Simulation summary

Q: What does rVV10 give for In2H2IBr3 (P3m1) (on the lattice of Sc2H2IBr3) (remark: without LO-TO splitting)?
A: The ω_max(Γ) is 879 cm⁻¹.

Q: What does PBEsol give for Cu3 In2 Ni1 (P-3m1) (+2.4% biaxial strain in (10-10), no Poisson relaxation) (remark: without LO-TO splitting)?
A: The ω_max(Γ) is 188 cm⁻¹.

Q: What does vdW-DF-cx give for Ba1 Ca1 Zn1 (P4/nmm) (remark: doubtful: it includes the strain energy of another functional's geometry)?
A: The E_form is -0.14 eV/atom.

Task: estimate the PET-MAD-S 1.6 (machine-learned potential) result for C3 Nb1 Ta1 Ti2 (R3m) (remark: doubtful: the cell is unstable against strain in DFT).
Answer: G_Hill 50.00 GPa, E_Hill 138.1 GPa, elastic tensor component C11 373.9 GPa, elastic tensor component C12 113.7 GPa, elastic tensor component C13 100.6 GPa and elastic tensor component C33 370.7 GPa

Task: estimate the PET-OMat-S (machine-learned potential) result for RbCdCl3 (rubidium cadmium chloride) (P6_3/mmc) (remark: without LO-TO splitting).
Answer: ω_max(Γ) 241 cm⁻¹

Q: What does vdW-DF-C09 give for Co1 Cu5 (P4/mmm)?
A: The mean density of states in a window of roughly ±0.2 eV centred on EF is 0.619 states/eV per atom, the DOS spin polarization near EF is -51.34 % and the maximum spin magnetic moment on a single atom is 1.595 Bohr magnetons.

Task: estimate the TM result for Sr2ZnTe2F2 (P-4m2) (remark: doubtful).
Answer: hole eff. mass (directional harmonic avg.) 0.603 mₑ

Task: estimate the PBEsol result for Pt5 Re1 (Cmmm).
Answer: elastic-constant Debye temperature TD 309.2 K

Q: What does PBEsol give for Ge1 Ni2 Sc2 (Immm)?
A: The mean density of states in a window of roughly ±0.2 eV centred on EF is 0.772 states/eV per atom.

Task: estimate the AM05 result for Ga3 N4 Y1 (R3m).
Answer: volume per atom 12.8 Å³ per atom

Task: estimate the r²SCAN result for Ge1 S1 Sc2 Te3 (R3m) (+1% biaxial strain in (0001), no Poisson relaxation).
Answer: mean density of states in a window of roughly ±0.2 eV centred on EF 0.250 states/eV per atom

Q: What does r²SCAN give for Al1 La1 Mg1 Pd2 (I-4m2)?
A: The mean density of states in a window of roughly ±0.2 eV centred on EF is 0.537 states/eV per atom.

Task: estimate the r²SCAN result for Ag8 Sc1 Ti1 (P4/m).
Answer: mean density of states in a window of roughly ±0.2 eV centred on EF 0.291 states/eV per atom

Task: estimate the PBEsol result for In2GaAlSb4 (Pm).
Answer: E_form -0.08 eV/atom

Q: What does PBEsol give for Ba4Sn3O10 (I4/mmm)?
A: The E_form is -2.37 eV/atom.

Q: What does TPSSh give for Hf1 Na2 O6 W1 (R-3)?
A: The volume per atom is 12.1 Å³ per atom.

Q: What does LDA give for Ag2 Pd1 Y3 (P-3m1)?
A: The mean density of states in a window of roughly ±0.2 eV centred on EF is 0.679 states/eV per atom.

Q: What does SevenNet-l3i5 (machine-learned potential) give for Zr3TiO (Pm-3m)?
A: The volume per atom is 18.1 Å³ per atom.

Task: estimate the PBEsol result for WP2 (Cmc21) (+2% biaxial strain in the (100) plane).
Answer: volume per atom 14.9 Å³ per atom
Experiment gives unstrained WP2 (Cmc21) a volume of 14.64 Å³/atom (diffraction).

Q: What does PET-OMat-S (machine-learned potential) give for Ta5Ru (Cmmm) (remark: without LO-TO splitting)?
A: The ω_max(Γ) is 190 cm⁻¹.

Task: estimate the rVV10 result for ordered VS1.25Te0.75 (P3m1).
Answer: net magnetization 0.32 Bohr magnetons per atom

Q: What does r²SCAN give for Cu4 In1 La1 (Cmmm)?
A: The volume per atom is 17.4 Å³ per atom.

Q: What does PET-MAD-S 1.6 (machine-learned potential) give for RuCuAl4 (R-3m)?
A: The lowest zone-center optical phonon frequency (negative if imaginary) is 99.98 cm⁻¹.

Q: What does r²SCAN give for Hg1 Mn1 S2 (Pmc2_1) (remark: not the ground state)?
A: The net magnetization is 1.25 Bohr magnetons per atom.